* Ba₂SnS₃ [C2/c, monoclinic]: HSE06 theoretical band gap 2.57 eV
* CuAgWS₄ [I222, orthorhombic]: HSE06 (remark: doubtful: it includes the strain energy of another functional's geometry) energy of mixing from Cu2WS4 and Ag2WS4 in the I-42m structure -4.340 meV/atom
* V₃Cr [P4/mmm, tetragonal], keeping the Ta₃Cr lattice: r2SCAN+SOC (remark: doubtful) magnetic moment 0.25 μB/atom
* ordered Al₀.₅Ga₁.₅Se₃ [P1, triclinic]: B3LYP volume 27.3 Å³/atom
* Al₄NAs₂P [R3m, rhombohedral]: PBEsol bulk modulus 87 GPa
* MgSc₃O [Pmmm, orthorhombic]: r2SCAN electron-phonon coupling constant λ 0.254, electrons' mean free path at 300 K 6.415 nm
* Ag₂SiS₃ [Cmc2₁, orthorhombic]: PBEsol transverse speed of sound in a polycrystal 1.956 km/s, elastic Debye temperature 240.0 K
* YScO₄ [Cm, monoclinic], external pressure of 3 GPa: HSE06 lowest optical phonon at the zone centre (negative if imaginary) 171.3 cm⁻¹
* Zr₃NiO [Cmcm, orthorhombic]: PBEsol volume 15.6 Å³/atom
* LaCa₄Mg [P4/mmm, tetragonal], keeping the SrCa₄Mg lattice: LDA theoretical band gap 0.00 eV
* Hg₃Zn₃SeTe₅ [P3m1, trigonal]: PBEsol formation energy -0.25 eV/atom
* BaVN₃ [Cmcm, orthorhombic], external pressure of 4 GPa: HSE06 (remark: without LO-TO splitting) highest zone-center phonon 1234 cm-1
* MgTaCu₂ [Pmmm, orthorhombic]: PET-MAD-S 1.6 (machine-learned potential) (remark: without LO-TO splitting) highest zone-center phonon 274 cm-1
* MgNi2B2 [I4/mmm]: PBEsol density of states within about 0.2 eV of the Fermi level 0.536 states/eV per atom, shear modulus (Hill average) 91.29 GPa, Young's modulus (Hill average) 237.0 GPa, elastic constant C11 273.0 GPa, elastic constant C12 166.7 GPa, elastic constant C13 137.8 GPa
* LuSbTe [I4/mmm, tetragonal]: HSE06 (remark: without LO-TO splitting) highest zone-center phonon 132 cm-1
* Na2PbI4 [Cmmm]: PBEsol+D3(BJ) (remark: doubtful) hole mass (harmonic mean over directions) 1.029 m_e
* AlPdAu₆ [I4/mmm, tetragonal]: HSE06 volume 16.8 Å³/atom
* Cs₂TlVSe₄ [I4̄2m, tetragonal]: r2SCANh theoretical smallest direct gap 2.522 eV
* HfPtS₃Te [P3m1, trigonal]: r2SCAN-L density of states within about 0.2 eV of the Fermi level 0.188 states/eV per atom
* CdZnSeTe [R3m], +0.8% biaxial strain in the (10-10) plane: PBEsol volume 28.3 Å³/atom
* LiAgAl2Te2Se2 [C2]: LDA (remark: doubtful: it includes the strain energy of another functional's geometry) formation energy -0.62 eV/atom
* ordered Mg₀.₇₅Cd₀.₂₅Te₀.₂₅S₀.₇₅ [R3m, rhombohedral], uniaxial strain ε = +1% along [112̄0]: HSE06 theoretical band gap 2.48 eV
* BSiSbN₄ [R3, rhombohedral], keeping the BSiPN₄ lattice: DD-RSH-CAM theoretical smallest direct gap 6.650 eV
* hcp Au [P63/mmc]: PET-OMAD-S (machine-learned potential) shear modulus (Hill average) 26.12 GPa, Young's modulus (Hill average) 74.35 GPa, energy relative to the fcc structure 5.08 meV/atom, Poisson's ratio (Hill average) 0.423, longitudinal speed of sound in a polycrystal 3.189 km/s, transverse speed of sound in a polycrystal 1.164 km/s [experiment: Au (Fm-3m): shear modulus = 29 GPa, Young's modulus = 79 GPa, longitudinal speed of sound = 3240 m/s (293 K, hard drawn), transverse speed of sound = 1.2 km/s (293 K, hard drawn); Au (fcc, Fm-3m): Poisson's ratio = 0.44]
* Ir₂NiAgAl₄ [Cmmm, orthorhombic]: HSE06 elastic Debye temperature 388.8 K
* LaNi₂P₂ [I4/mmm, tetragonal], (001)-plane biaxial strain: +2%: PBEsol resistivity at 300 K 29.1 μΩ cm [experiment: unstrained LaNi2P2 (I4/mmm): resistivity = 152 μΩ cm (polycrystal, 300 K, four-probe ac)]
* TlScF₆ [R3̄, rhombohedral], uniaxial strain ε = +3.6% along [0001]: HSE06 theoretical band gap 6.03 eV
* rock-salt SrO [Fm-3m], +1.2% biaxial strain in the (110) plane: HSE06+BSE refractive index at 589 nm with excitons 2.082 [experiment: unstrained SrO (Fm-3m): refractive index = 1.867 (at 600 nm)]
* HfCuSn [P6̄m2, hexagonal]: WC density of states within about 0.2 eV of the Fermi level 0.397 states/eV per atom
* BaCu₂O₂ [I4₁/amd, tetragonal]: PBEsol0 theoretical band gap 3.31 eV
* Ga₅AlN₆ [C222, orthorhombic]: PET-OMat-S (machine-learned potential) lowest optical phonon at the zone centre (negative if imaginary) 169.6 cm⁻¹, mean lattice thermal conductivity at 300 K 95.53 W/(m K), mean lattice thermal conductivity at 300 K with a single isotope of each element 103.6 W/(m K)
* BaSr₃O₃ [R3m, rhombohedral]: PBEsol longitudinal speed of sound in a polycrystal 3.846 km/s, transverse speed of sound in a polycrystal 1.801 km/s, elastic Debye temperature 201.6 K